Simulation summary

tetragonal Mg3ZnO4 (space group I4/mmm)
functional: DFT-PBE
lattice constant a: 4.268 Å
unit cell dimension c: 8.558 Å
ρ: 4.311 g cm⁻³
mean nearest-neighbor separation: 2.119 Å
minimum distance between any two atoms: 2.095 Å

Ti2Nb2C3N (space group I4/mmm)
functional: PET-MAD-S 1.6 (machine-learned potential)
heat of formation: -1.1 eV atom⁻¹

α-cristobalite SiO2, (0 0 1)-oriented surface, 8.5 Å thick
functional: DFT (LDA)
ionization energy: 8.2 eV
measured: SiO2 (amorphous): ionisation energy = 9.4 eV

cubic LaH3, (1 1 0)-oriented surface, 9.7 Å thick
functional: DFT (r2SCAN)
conduction band minimum below the vacuum level: 1.5 eV

monoclinic Ge3SnSi2N8 (space group Pm)
functional: PBE+D2
remark: doubtful: it includes the strain energy of another functional's geometry
energy relative to the composition-weighted average of Ge3Si3N8 and Ge3Sn3N8 in their Pm forms: 32.04 meV per atom

monoclinic FeNiB2 (space group P21/m), (0 1 0)-oriented surface, 6.0 Å thick
functional: DFT (LDA)
remark: doubtful
density of electronic states g(E) within roughly 0.2 eV on either side of the Fermi level: 0.479 states/eV per atom

monoclinic InGa5P3As3 (space group Cm)
functional: PET-MAD-S 1.6+D3(BJ) (machine-learned potential)
heat of formation: -0.4 eV atom⁻¹

cubic CsPbBr3 (space group Pm-3m)
functional: DFT (r2SCAN)
lattice constant a: 5.936 Å
ρ: 4.602 g cm⁻³
mean nearest-neighbor separation: 3.214 Å
average distance between Pb and its 6 nearest neighbours: 2.968 Å
measured: a = 5.874 Å (cubic perovskite); CsPbBr3 (orthorhombic, Pnma): density = 4.87 g/cm³ (300 K)

In2Al5P7 (space group Cm), Ge substituting for Al (site 5 of 5), 1 in 15
functional: DFT-PBE
lattice constant a: 6.909 Å
b: 3.989 Å
unit cell dimension c: 22.91 Å
average distance from the dopant site to its 4 nearest neighbors: 2.474 Å
ΔV_atom/V_atom: 0.440 %

tetragonal Ta4C5 (space group I4/m), (0 0 1)-oriented surface, 8.8 Å thick
functional: DFT-PBE
mean nearest-neighbor separation: 2.127 Å
z_max − z_min of the slab's atomic positions: 7.009 Å
minimum distance between any two atoms: 2.057 Å

Cd3Te2Se (space group Cm)
functional: DFT (r2SCAN)
computed band gap: 0.8 eV

tetragonal Al5Sb4As (space group I-4)
functional: DFT-PBE
directional harmonic mean hole mass ⟨1/m_h*⟩⁻¹: 0.175 m_0

rhombohedral TaWMoN3 (space group R3), biaxially strained by +0.75% in the (0001) plane
functional: DFT-PBEsol
density of electronic states g(E) within roughly 0.4 eV on either side of the Fermi level: 0.496 states/eV per atom

orthorhombic Sn3GeO8 (space group Pmmm), neutral V_O (site 4 of 4), pure-element reservoirs, 24-atom supercell
functional: DFT-PBEsol
E_f: 3.9 eV

orthorhombic FeAsCl (space group Pmn21), (0 1 0)-oriented surface, 11.4 Å thick
functional: DFT-PBEsol
remark: doubtful
conduction band minimum below the vacuum level: 4.7 eV

monoclinic MoReS4 (space group C2/m), nanosheet, thickness of 2 layers
functional: optB88-vdW
WF: 4.7 eV

monoclinic Li8In4AlGaAs2 (space group C2/m)
functional: PBE+D3(BJ)
remark: doubtful: it includes the strain energy of another functional's geometry
heat of formation: -0.4 eV atom⁻¹

Sb4Se3Te3 (space group Pm)
functional: DFT (LDA)
remark: doubtful: it includes the strain energy of another functional's geometry
heat of formation: -0.1 eV atom⁻¹

tetragonal Mg2SnSiN4 (space group I-4), (1 0 0)-oriented surface, 11.8 Å thick
functional: DFT-PBEsol
ionization energy: 5.3 eV

monoclinic GaAl5 (space group C2/m), (1 0 0)-oriented surface, 12.1 Å thick
functional: MACE-MPA-0 (machine-learned potential)
E_surf: 1.0 J m-2

monoclinic Au2PTe3I2 (space group Pm)
functional: DFT-PBE
atomic volume: 31 Å^3/atom

epsilon-GaTe, nanosheet, 1 layer thick
functional: r²SCAN+D4
conduction band minimum below the vacuum level: 3.7 eV

matlockite (PbFCl) (space group P4/nmm), (1 0 0)-oriented surface, 4.1 Å thick
functional: hybrid DFT (HSE06)
computed band gap: 4.8 eV
measured: bulk PbFCl (P4/nmm): band gap = 5.2 eV (single crystal, reflection spectroscopy)

orthorhombic NbMo (space group Cmmm), (1 0 0)-oriented surface, 4.8 Å thick
functional: PET-MAD-S 1.6 (machine-learned potential)
E_surf: 3.0 J m-2

Al6As4SbP (space group C222), Te substituting for As (site 2 of 2), 25% Te
functional: DFT (r2SCAN)
lattice constant a: 5.795 Å
b: 17.32 Å
unit cell dimension c: 5.837 Å
average distance from the dopant site to its 4 nearest neighbors: 2.739 Å
ΔV_atom/V_atom: 4.128 %

monoclinic Sn2Si2Ge3C (space group Cm), (0 1 0)-oriented surface, 9.7 Å thick
functional: DFT-PBE
E_surf: 0.4 J m-2

clausthalite (PbSe), (0 0 1)-oriented surface, 18.5 Å thick
functional: DFT-PBEsol
mean nearest-neighbor separation: 2.909 Å
z_max − z_min of the slab's atomic positions: 15.15 Å
minimum distance between any two atoms: 2.865 Å

PbCl2-type BaCl2, (0 1 0)-oriented surface, 7.1 Å thick
functional: HSE06@PBE
computed band gap: 6.5 eV

Mo4TeSe7, nanosheet
functional: PET-OMat-S (machine-learned potential)
remark: doubtful: the cell and its end members may not have kept one structure
E_mix (reference: MoSe2 and MoTe2 sheets of the same type): 4.469 meV per atom

TiTaSi4 (space group C2), Al substituting for Si (site 4 of 4), 1 in 20
functional: DFT-PBE
density of electronic states g(E) within roughly 0.4 eV on either side of the Fermi level: 0.385 states/eV per atom

orthorhombic Cd3SeS2 (space group Cmc21), (1 1 0)-oriented surface, 12.6 Å thick
functional: DFT (LDA)
remark: doubtful: it includes the strain energy of another functional's geometry
E_surf: 0.4 J m-2

orthorhombic HfZrO4 (space group Pmmn)
functional: DFT (LDA)
remark: doubtful: it includes the strain energy of another functional's geometry
heat of formation: -3.8 eV atom⁻¹